Crystal; Symmetry; System; Theory; Result; lab value
FrCrS2; R-3m; noncollinear tetrahedral spin configuration; HSE06 hybrid DFT; "maximum atom-resolved spin moment 3.015 μ_B; relative energy (ferromagnetic start = 0) 67.26 meV per Cr atom"; -
Li2MnSiSe4; I-42m; -; DFT (PBEsol); maximum atom-resolved spin moment 4.196 μ_B; -
MnTiF6; P-1; -3% (010) biaxial strain, out-of-plane dimension fixed; HSE12s; maximum atom-resolved spin moment 4.444 μ_B; -
La2Fe2O3S2; I4/mmm; ε_[110] = +2.4%, uniaxial; r2SCAN meta-GGA; "maximum atom-resolved spin moment 3.550 μ_B; strain energy 4.559 meV atom⁻¹"; unstrained La2Fe2O3S2 (anti-Sr2MnO2Mn2Sb2 type, tetragonal, I4/mmm): ordered moment 3.3 μB (for Fe, 1.8 K, neutron powder diffraction)
VTe2; P-6m2; in the MoTe2 lattice; mBEEF; maximum atom-resolved spin moment 1.333 μ_B; -
CoPtF6; P-31c; -; HSE06 hybrid DFT; maximum atom-resolved spin moment 2.722 μ_B; -
Na3CrO4; I-42m; -; HSE06 hybrid DFT; maximum atom-resolved spin moment 0.960 μ_B; -
GdCuO2; P63/mmc; -; DFT (PBEsol); maximum atom-resolved spin moment 6.760 μ_B; -
Sr2La2NiW2O12; R-3m; 10 GPa; HSE06 hybrid DFT; maximum atom-resolved spin moment 1.685 μ_B; Sr2La2NiW2O12 (R-3) at ambient pressure: ordered moment 1.84 μB (for Ni, 1.7 K, neutron powder diffraction)
Cs2NaVClF5; I4mm; antiferromagnetic order between adjacent (101) planes; r2SCAN meta-GGA; maximum atom-resolved spin moment 1.853 μ_B; -
ZnNiO2; Pmmm; -; LDA+U; maximum atom-resolved spin moment 1.645 μ_B; -
Sb4MnSe8; R-3m; -; HSE06 hybrid DFT; maximum atom-resolved spin moment 4.308 μ_B; -
VCuO2; P63/mmc; in the ScCuO2 lattice; r2SCAN+SOC; "maximum atom-resolved spin moment 1.883 μ_B; maximum absolute local orbital moment 0.026 μ_B"; -
C10H14FeN4O12; P-1; -; DFT-LDA; maximum atom-resolved spin moment 3.578 μ_B; -
Mn3TeO6; R-3; -; DFT (PBEsol); maximum atom-resolved spin moment 4.337 μ_B; -
Mn2GeBr6; P-31c; -; revM06; maximum atom-resolved spin moment 4.609 μ_B; -